Computed values

| Compound | Space group | Case | Theory | V/N [Å³/atom] | expt. |
|---|---|---|---|---|---|
| V72AlGe23N24 | Fmm2 | - | DFT (r2SCAN) | 11.8 | - |
| Rb8Li8Mg7MoO16 | P1 | - | DFT (r2SCAN) | 14.7 | - |
| chalcopyrite GeSb₂Zn | I4̄2d | - | HSEsol | 27.7 | - |
| Sr5In3 | I4/mcm | - | DFT (r2SCAN) | 39.8 | volume 39.25 Å³/atom (diffraction) |
| GeMn₅Si₂ | Amm2 | - | r²SCAN+rVV10 | 12.9 | - |
| lanthanum bismuth selenide LaBiSe | P4/nmm | - | r²SCAN+rVV10 | 29.3 | - |
| hafnium tin oxide HfSnO₄ | Pmn2₁ | no spin | DFT (r2SCAN) | 12.3 | - |
| strontium zinc arsenide Sr₂Zn₂As₃ | C2/m | - | r²SCAN+rVV10 | 23.6 | volume 23.86 Å³/atom (173 K, diffraction) |
| ordered Mg₀.₂₅Cd₀.₇₅S | Pmn2₁ | - | DFT (r2SCAN) | 24.6 | - |
| hafnium titanium cobalt silicide Hf₂TiCo₂Si₃ | Cmcm | - | DFT (r2SCAN) | 14.6 | - |
| AgInSiS4 | I-4 | - | DFT (r2SCAN) | 24.2 | - |
| CGe₃Tb₅ | C2/m | no spin | DFT (r2SCAN) | 23.0 | - |
| SbN | P3m1 | - | r²SCAN+rVV10 | 18.4 | - |
| BaSm2Mo4O16 | C2/c | - | hybrid DFT (HSE06) | 14.6 | - |
| intermetallic RuPt₇ | Fm3̄m | - | DFT (LDA) | 14.6 | - |
| P₂TeTh₃ | P3̄m1 | - | DFT (r2SCAN) | 27.3 | - |
| lithium manganese iodide Li₂Mn₃I₈ | R3̄m | - | r²SCAN+rVV10 | 33.2 | - |
| Rh3Al4 | R-3m | - | DFT (r2SCAN) | 14.6 | - |
| ordered Ta₂Se₀.₅S₀.₅ | P4mm | - | optB88-vdW | 18.4 | - |
| samarium cobalt boride SmCoB | P4/nmm | - | DFT (r2SCAN) | 16.6 | - |
| intermetallic Pd₅Ga₂ | Pnma | - | DFT (r2SCAN) | 14.7 | volume 14.69 Å³/atom (diffraction) |
| LiMnSi2O6 | P-1 | - | r²SCAN+U | 10.6 | - |
| Heusler GaNi₂V | - | - | DFT (r2SCAN) | 11.8 | volume 12.23 Å³/atom (diffraction) |
| yttrium nitride Y₄N₃ | R3̄m | - | r²SCAN+rVV10 | 17.2 | - |